Computed values

CoB (cobalt monoboride) (Pnma) by DFT-PBEsol → lattice constant a 5.078 Å, lattice constant b 3.050 Å, lattice constant c 3.884 Å, density 7.702 g/cm³, mean distance to the nearest neighbour 1.953 Å [measured: a = 5.25, b = 3.042, c = 3.956 Å (powder X-ray diffraction, on the paper's own axes), density 7.25 g/cm³ (orthorhombic)]
NaCl-type magnesium selenide by DFT (r2SCAN) → volume 20 Å³/atom
rock-salt titanium monocarbide (Fm-3m) by DFT-PBEsol → density of states within about 0.4 eV of the Fermi level 0.160 states/eV per atom, shear modulus (Hill average) 187.7 GPa, Young's modulus (Hill average) 456.9 GPa, elastic constant C11 554.1 GPa, elastic constant C12 126.5 GPa, elastic constant C44 172.1 GPa [measured: shear modulus 186 GPa (single crystal, 298 K), Young's modulus 460 GPa (sound velocity), C11 500 GPa, C12 113 GPa (NaCl structure), C44 175 GPa]
WPtGe2 (Fm-3m) by DFT-PBEsol → bulk modulus 204 GPa
CsS2 (I4/mmm) by DFT-PBEsol → volume 33 Å³/atom
rock-salt calcium sulphide by DFT (LDA) → hole mass (harmonic mean over directions) 0.450 m_e
half-Heusler LiCdAs (F-43m) by r2SCAN+rVV10 → calculated smallest direct gap 0.429 eV
CaAl2Si2 (P-3m1), at the lattice parameters of SrAl2Si2 by DFT-PBEsol (remark: doubtful) → resistivity from phonons at 300 K (in the basal plane) 51.30 μΩ cm, resistivity from phonons at 300 K (along c) 157.5 μΩ cm, electron-phonon coupling constant λ 0.190, electrons' mean free path at 300 K 13.94 nm